Computed values

Compound; Symmetry; System; Functional; Remark; Result; observed
Pb₂Si₃C₃Sn₂; R3m; -; r2SCAN; -; average DOS within approximately ±0.2 eV of the Fermi level 0.200 states/eV per atom; -
Al₂CuPd; P3̄m1; -; PBE; -; volume per atom 16 Å³/atom; -
hexagonal diamond Sn; -; -; PBE+D3(BJ); without LO-TO splitting; highest Γ-point phonon frequency 188 cm^-1; Sn (beta-Sn, body-centred tetragonal, I41/amd): highest zone-centre phonon = 125.1 cm⁻¹ (300 K, Raman scattering)
Hf6TaNbC8; C2/m; -1.5% biaxial strain in the (001) plane; r2SCAN; -; volume per atom 12 Å³/atom; -
Ge₅Si₉; R3m; uniaxially strained by -1.5% along [0001]; GFN1-xTB (tight binding); -; "strain energy per atom 2.097 meV per atom; uniaxial stress σ (positive in tension) -1.965 GPa"; -
NiIrSi; F4̄3m; lattice fixed to that of CoNiSi; r2SCAN; -; calculated energy band gap 0.0 eV; -
Ta2Si3C5; P3m1; +1.5% uniaxial strain along [0001]; WC; -; average DOS within approximately ±0.2 eV of the Fermi level 0.240 states/eV per atom; -
Co₂Zr; Fd3̄m; -; PBEsol; -; average DOS within approximately ±0.2 eV of the Fermi level 1.230 states/eV per atom; -
Ruddlesden-Popper Ba2SnO4; I4/mmm; +3% biaxial strain in the (110) plane; PBEsol; -; "a 4.175 angstrom; c-axis lattice parameter 13.56 angstrom; density 6.436 g/cm³; average nearest-neighbour interatomic distance 2.269 angstrom; min. Sn–1NN distance 2.088 angstrom; longest Sn bond length in the first coordination shell 2.098 angstrom"; "Ba2SnO4 (I4/mmm): density = 6.4 g/cm³ (nanostructure, experimental, nanocrystalline powder, hydrostatic in toluene); unstrained Ba2SnO4 (I4/mmm): a = 4.13, c = 13.27 Å"
Ga₆ZrHf; I4mm; -; PET-OMat-S (machine-learned potential); without LO-TO splitting; highest Γ-point phonon frequency 229 cm^-1; -
InGa3Se4; P3m1; -1.5% biaxial strain in the (0001) plane, other dimensions held; SevenNet-l3i5+D3(BJ) (machine-learned potential); -; lowest optical phonon frequency at Γ (imaginary shown as negative) 18.29 cm^-1; -
Mo₄S₅Se₃; P3m1; (0001) biaxial strain, ε = +2%; PET-MAD-S 1.6+D3(BJ) (machine-learned potential); -; volume per atom 19 Å³/atom; -
rocksalt AgCl; -; -; r2SCAN+rVV10; -; volume per atom 21 Å³/atom; volume = 21.33 Å³/atom (diffraction)
ZnNaCO₃F; P6̄m2; -; HSE06@PBE; -; calculated energy band gap 3.9 eV; -
Sn2SSe; R-3m; -; LDA; without LO-TO splitting; highest Γ-point phonon frequency 187 cm^-1; -
InSc₅N₆; C2/m; -; PBEsol; -; volume per atom 11 Å³/atom; -
Pb₄Te₃Se; R3m; -; PET-OMat-S (machine-learned potential); -; incompressibility 30 GPa; -
GaTa₄Te₄Se₄; F4̄3m; -; PET-MAD-S 1.6 (machine-learned potential); -; formation energy per atom -0.7 eV per atom; -
Zn₅Mg₃O₈; Pm; Pm atomic arrangement with 46% mixed pairs; rigid-ion Morse (force field); -; volume per atom 12 Å³/atom; -
TiCrCSi; R3m; -4.5% uniaxial strain along [0001]; rSCAN; -; "average DOS within approximately ±0.2 eV of the Fermi level 0.702 states/eV per atom; ⟨v_F⟩ 2.386 10⁵ m/s"; -
1T-NiTe₂; P3̄m1; (101̄0) biaxial strain, ε = +1.5%; r2SCAN+rVV10; -; calculated energy band gap 0.0 eV; unstrained NiTe2 (P-3m1): band gap = 0 eV (a metal, no gap)
SnSi7; P-43m; -; MACE-MPA-0 (machine-learned potential); -; volume per atom 22 Å³/atom; -
TiPd3Si3Ge; Pm; -; vdW-DF-cx; -; formation energy per atom -0.5 eV per atom; -
Rb₂MgCaF₆; Fm3̄m; +1% strain along [001], no Poisson relaxation; PBE; -; "average nearest-neighbour interatomic distance 2.268 angstrom; min. F–1NN distance 2.037 angstrom; longest F bond length in the first coordination shell 2.291 angstrom"; -